According to HSE03, the (110) strontium pyroniobate surface (C2/m) (11.2 Å slab) has a computed band gap of 5.44 eV. In the lab, bulk Sr2Nb2O7 (phase not stated) shows a band gap of 3.9 eV (indirect, with tail to 3.4 eV, photoelectrolysis quantum efficiency).

According to PBEsol, the (110) Al<sub>4</sub>HfIr<sub>5</sub> surface (P4/mmm) (4.2 Å slab) has a computed band gap of 0.00 eV.

According to HSE06, the (010) copper germanium sulfide surface (Fdd2) (16.7 Å slab) has a computed band gap of 1.45 eV. In the lab, bulk Cu2GeS3 (Cc) shows a band gap of 1.59 eV (exciton photoluminescence).

According to MVS, the (100) Mo<sub>4</sub>NbW surface (Cmm2) (9.5 Å slab) has a computed band gap of 0.00 eV.

According to HISS, the (110) elpasolite CrF<sub>6</sub>NaRb<sub>2</sub> surface (11.9 Å slab) has a computed band gap of 6.43 eV.

According to r2SCAN, the (001) surface of Hf3N4 (C2/m) (5.4 Å film) has a computed band gap of 2.17 eV. When bulk Hf3N4 (I-43d) is measured, the band gap is 1.8 eV (at an unstated temperature, by x-ray absorption and emission).

According to HISS, the (110) surface of Cs2KIrF6 (Fm-3m) (9.6 Å film) has a computed band gap of 4.37 eV.

According to HSE06, the (100) sodium zinc arsenate surface (I-4) (5.1 Å slab) has a computed band gap of 4.88 eV.

According to sX-LDA, the (100) AgBr<sub>2</sub>I surface (C2/m) (3.7 Å slab) has a computed band gap of 1.71 eV.

According to HSE06, a film with its surfaces parallel to the (010) planes of OZr<sub>2</sub> (thickness ~8 Å, Ti replacing the outermost Zr atoms) has a computed band gap of 0.00 eV.

At the HSE06 level, Cu4MnSe4 (I-42m) shows a computed band gap of 0.00 eV.

According to HSE06, the (010) N<sub>2</sub>S<sub>2</sub>SeY<sub>4</sub> surface (C2/m) (7.6 Å slab) has a computed band gap of 2.55 eV.

At the r2SCAN level, the (010) Cs<sub>2</sub>NiPo<sub>2</sub> surface (Immm) (12.6 Å slab) shows a computed band gap of 0.00 eV.

At the HSEsol level, a (11-20) film of Ti2O3 (about 8 Å thick, with Se for the outermost O) shows a computed band gap of 0.00 eV.

At the LDA level, InPt<sub>4</sub> (I4/m) shows a computed band gap of 0.00 eV.

According to PBEsol, Cd4ZnS3Se2 (Cm) has a computed band gap of 0.78 eV.